First-principles data

compound, space group, functional, result, experiment
Ga2Li2Ni, R-3m, r²SCAN, E_f -0.38 eV atom⁻¹, -
Cs2MgSn4, F-43m, r²SCAN, calculated E_gap 1.03 eV, -
CdF3Li, Pnma, r²SCAN, calculated E_gap 4.11 eV, -
LiBF4, I-4, PBE0, volume 16.0 Å³/atom, "LiBF4 (P3121): volume 12.67 Å³/atom (200 K, diffraction)"
BiGdI6Li2, P21/m, r2SCAN+D4, E_f -1.22 eV atom⁻¹, -
InTe, Pm-3m, r²SCAN, mass density 7.01 g/cm³; atomisation energy per atom 2.44 eV atom⁻¹; Fermi-level density of states 0.59 per eV per atom, "InTe (tetragonal, I4/mcm): density 6.29 g/cm³"
Gd2UO5, R-3m, r²SCAN, volume 14.0 Å³/atom, -
Bi2CoO6, P-31m, r2SCAN+U, E_f -0.97 eV atom⁻¹, -
Ca2MgP2, P21/c, HSE06, calculated E_gap 2.20 eV, -
CdHfSe4Tl2, I-42m, PBEsol, total magnetic moment per atom 0.00 μB per atom, -
Li8GdCu, Pmma, r²SCAN, E_f 0.00 eV atom⁻¹, -
NaO4V2, Pnma, r2SCANh, volume 9.9 Å³/atom, "NaO4V2 (C2/c): volume 11.58 Å³/atom (293 K, diffraction)"
ordered Cs0.5K0.5, P-6m2, PBE, total magnetic moment per atom 0.00 μB per atom, -
Ag2I6Tc, R-3, HSE06+D3, maximum local magnetic moment 2.37 μ_B; magnetisation μ_0M 0.00 T, -
Ag3I2Br, P-3m1, r2SCAN+rVV10, mass density 6.88 g/cm³; energy relative to the most stable decomposition products 13 meV per atom; atomisation energy per atom 2.63 eV atom⁻¹, -
Au2Hg3S4, C2/c, r2SCAN+rVV10, volume 24.4 Å³/atom, -
Li2ZrN2, P-3m1, r²SCAN, mass density 4.37 g/cm³, -
BiBrMnSe2, Pnma, r2SCAN+rVV10, E_f -0.78 eV atom⁻¹, -
SrTlZn, P63/mmc, r²SCAN, volume 27.6 Å³/atom, -
RuSeTe, Pca21, r²SCAN, mass density 8.51 g/cm³; energy relative to the most stable decomposition products 21 meV per atom; atomisation energy per atom 4.14 eV atom⁻¹, -
AlF6In2Na, Fm-3m, PBE, volume 15.1 Å³/atom, -
Cs2GaLi3O4, Ibam, HSE06, volume 14.9 Å³/atom, -
B6C2Ca, Cmmm, r²SCAN, total magnetic moment per atom 0.00 μB per atom, -
LiScSrTe3, Cmcm, r2SCAN+rVV10, elastic shear modulus 21 GPa; elastic modulus 55 GPa, -
F6HgRe, R-3, r²SCAN, mass density 7.02 g/cm³; energy relative to the most stable decomposition products 47 meV per atom; atomisation energy per atom 3.71 eV atom⁻¹, -
BaIn2Te4, I-4, "a learned potential, which relaxed it where DFT didn't", volume after relaxation with a machine-learning potential only 37.29 Å³/atom; formation energy ΔE_f predicted by a machine-learned interatomic potential (MLIP) for its own relaxed structure -0.883 eV atom⁻¹; distance to the convex hull for the structure optimised solely with a machine-learnt potential 63 meV per atom, -
SrThO3 (strontium thorate), R3c, r²SCAN, E_f -3.62 eV atom⁻¹, -
Cl6LiMoRb2, P-6m2, r2SCAN+U+rVV10, maximum local magnetic moment 2.05 μ_B; magnetisation μ_0M 0.00 T; E(lowest non-FM order) − E(FM) -53 meV per magnetic atom, -
Si4Ta3Zr2, P21/c, r²SCAN, volume 16.5 Å³/atom, -
As3CuMn3Sr, Pmm2, r²SCAN, volume 20.1 Å³/atom, -
Ag12S2Te5, P1, PBE, volume 23.5 Å³/atom, -
Pt2SeCl2, Imm2, r2SCAN+rVV10, volume 22.1 Å³/atom, -